When Al1 Ga2 N2 Sb1 (P63mc) is calculated with HSE06, the theoretical energy band gap is 0.00 eV.

We ran HSE12 on the Ti-Au compound TiAu4 (I4/m) (+1.5% uniaxial strain parallel to [110]) and found that its theoretical energy band gap is 0.00 eV.

When the Hg-Rh-Al compound Hg2RhAl3 (R-3m) (pressurized to 10 GPa) is calculated with HSE06, the theoretical energy band gap is 0.00 eV.

When Au1 S2 Sb1 (Pnma) (pressurized to 3 GPa) is calculated with HSE06, the theoretical energy band gap is 1.47 eV.

We ran LDA on Se2 Sn1 Te2 Zr1 (P2/m) and found that its theoretical energy band gap is 0.00 eV.

When VMoIr10 (Imm2) is calculated with optB88-vdW, the theoretical energy band gap is 0.00 eV.

When the Cr-Ir compound CrIr5 (Cmmm) (parallel spin alignment) is calculated with WC, the theoretical energy band gap is 0.00 eV.

When CH4N2O (Pnma) (pressurized to 4 GPa) is calculated with r2SCAN+D3(BJ) (remark: doubtful: two programs disagree under rVV10), the theoretical energy band gap is 5.45 eV.

When AlS2 (P-1) (on the lattice of GaS2) is calculated with HSE06+D3, the theoretical energy band gap is 2.50 eV.

We ran HSE06 on the Hf-Pd-Al compound Hf3Pd2Al3 (P-62m) (-3% uniaxial strain parallel to [1-100]) and found that its theoretical energy band gap is 0.00 eV.

When C14H18Br2N2Pd (P-1) (at 4 GPa) is calculated with HSE06+D3(BJ), the theoretical energy band gap is 3.79 eV.

When Al3 As2 Ga1 P2 (Pm) is calculated with PBEsol, the theoretical energy band gap is 1.32 eV.

In the lab, unstrained MoGe2 (phase not stated) shows a band gap of 0 eV (metallic, no gap). When MoGe2 (molybdenum digermanide) (P6222) (biaxially strained by +1.5% in the (0001) plane) is calculated with r2SCAN+D3(BJ)-ATM, the theoretical energy band gap is 0.00 eV.

In the lab, GeS (Pnma) at ambient pressure shows a band gap of 1.59 eV (single crystal, room-temperature absorption). We ran rev-vdW-DF2 on GeS (germanium monosulfide) (Imma) (pressurized to 1.5 GPa) and found that its theoretical energy band gap is 0.00 eV.

When CH3GeNO (Pnma) (pressurized to 2 GPa) is calculated with GLLB-SC, the theoretical energy band gap is 8.16 eV.

When CO2 (carbon dioxide) (P42/mnm) (pressurized to 2 GPa) is calculated with GLLB-SC, the theoretical energy band gap is 10.67 eV.

We ran TASK on Ag3PO4 (silver(I) phosphate) (P-43m) and found that its theoretical energy band gap is 0.92 eV.

When WO2 (tungsten dioxide) (C2/c) is calculated with HSE06+D3(BJ), the theoretical energy band gap is 0.00 eV.

When the Mn-Fe-Ni-Ga compound MnFeNi4Ga2 (P4/mmm) (+3% [001] uniaxial strain, lateral dimensions fixed) is calculated with HISS (remark: doubtful: it relaxed to a cell whose proportions differ from the given one's by over 8%), the theoretical energy band gap is 0.00 eV.

When C20H8I2Mn2O8S2 (P-1) is calculated with DD-RSH-CAM+SOC, the theoretical energy band gap is 4.42 eV.

In the lab, unstrained Mg3N2 (Ia-3) shows a band gap of 2.8 eV. We ran mBJ on Mg3N2 (P-3m1) (+3% biaxial strain in the (11-20) plane) and found that its theoretical energy band gap is 2.72 eV.

We ran WC on the indium telluride In3Te2 (R-3m) (pressurized to 1 GPa) and found that its theoretical energy band gap is 0.00 eV.

When Mg4SnSe5 (R-3m) (+3.38% shear strain between [0001] and [11-20]) is calculated with r2SCAN+D3(BJ), the theoretical energy band gap is 1.20 eV.

We ran r2SCANh on C9H5N (P-1) ((001) biaxial strain, ε∥ = +1.5%, ε⊥ = 0) (remark: doubtful: a control may not isolate what it is meant to, or may not be quite as described) and found that its theoretical energy band gap is 3.69 eV.